Simulation summary

Q: What does DFT-PBEsol give for alpha-Ga4GeO8 in C2/m?
A: The cell volume per atom is 11 Å³/atom.
In the lab, it shows a volume of 10.84 Å³/atom (diffraction).